First-principles data

Calculations on CsSiF5 (R3m) with r²SCAN+rVV10 yield a mean atomic volume of 19 Å^3/atom.
With r²SCAN, we obtain for Al3O4F (Cmcm) a ρ_calc of 3.36 g/cm^3 and a cohesive energy (E_coh) of 6.16 eV/atom.
Calculations on Ba4IrO7 (P-1) with HSE yield a computed smallest direct gap of 2.18 eV.
Calculations on CaSc3Mg2 (P-6m2) with r²SCAN+rVV10 yield a mean atomic volume of 26 Å^3/atom.
Calculations on RbTi4O3N2 (R-3m) with r²SCAN+rVV10 yield a ρ_calc of 5.38 g/cm^3, a ΔE vs. competing phases of 76 meV atom⁻¹, a cohesive energy (E_coh) of 6.26 eV/atom and a D(EF) of 0.29 per eV per atom.
With r²SCAN+rVV10, we obtain for defect chalcopyrite ZnIn2Se4 a mean atomic volume of 27 Å^3/atom. In experiments on ZnIn2Se4 (I-4), the volume is 26.60 Å³/atom (diffraction).
With r²SCAN, we obtain for NiZr2Te4 (P-3m1) a total magnetic moment per atom of 0.0 μ_B/atom.
Calculations on ThZnAsN (P63mc) with r²SCAN yield a compression modulus of 106 GPa.
With the RPA on the rivals' mixture (on r²SCAN's orbitals), we obtain for Ta3Au2C2 (R-3m) an E_RPA(compound) − E_RPA(competing phases) of 27 meV atom⁻¹.
Calculations on Li_Mg in Mg6PdTi5Br36 (P321) with r²SCAN+rVV10, against HSE06's band edges yield a defect acceptor level above the valence band edge of 0.79 eV and a deepest defect level measured from the nearest band edge of 0.79 eV.
With r²SCAN, we obtain for a (411)-oriented surface of LaMg8 (I4/mmm) an E_surf of 0.8 J/m².
With r²SCAN, we obtain for Mg16Pt9 (F-43m) a total magnetic moment per atom of 0.0 μ_B/atom.